First-principles data

| Formula | Symmetry | System | measured | Functional | Remark | Result |
|---|---|---|---|---|---|---|
| ordered W₀.₅Mo₀.₅Te₂ | C2/m | two-dimensional (2D) nanosheet, 2 layers | - | DFT-LDA | doubtful | harmonic mean of the directional hole effective masses 0.551 m_0 |
| AuCu3-type ScIn₃ | - | neutral v(Sc) defect, 32-atom cell, In-rich | - | SevenNet-0 (machine-learned potential) | - | E_form 0.22 eV |
| TiPtSi₂ | Pmn2₁ | - | - | MACE-MPA-0 (machine-learned potential) | - | lowest optical-branch frequency at the BZ center (negative for an imaginary mode) 64.61 cm^-1 |
| InAlS₃ | R3c | - | - | DFT (PBE) | - | average electron effective mass 0.13 m_0 |
| Ga₈TeSe₃S₄ | - | two-dimensional (2D) nanosheet | - | HSE06 hybrid DFT | doubtful | electron affinity 3.53 eV |
| Ti₈CN₃ | Cmmm | S(N) defect (site 2 of 2), 1 in 6 | - | r2SCAN meta-GGA | - | mean density of states in a window of roughly ±0.4 eV centred on E_F 0.490 states/eV per atom |
| Rb₄HCl₃(110) surface | P4/mmm | 12.9 Å film | - | PBE0@PBE | - | theoretical smallest valence-to-conduction band gap at the same k-point 4.680 eV |
| CoNiGeSi(010) surface | Pmc2₁ | 5.8 Å film | - | DFT-LDA | doubtful: it includes the strain energy of another functional's geometry | γ_surf 2.37 J m⁻² |
| Cd2Zn2SeTe3 | Pmm2 | - | - | DFT-LDA | - | average electron effective mass 0.04 m_0 |
| epsilon-gallium selenide | - | two-dimensional (2D) nanosheet, 4 layers | GaSe (P-6m2): ionisation energy 5.4 eV (ultraviolet photoemission in ultrahigh vacuum) | DFT-LDA | - | ionization energy 5.40 eV |
| In8TeSSe6 | P3m1 | neutral In vacancy (site 4 of 8), 48-atom cell | - | rVV10 | doubtful | net spin magnetic moment per cell 0.366 μ_B; largest local spin magnetic moment μ_spin 0.057 μ_B |
| RuFeCl₆ | R3 | - | - | rev-vdW-DF2 | - | volume per atom 21.7 Å³ per atom |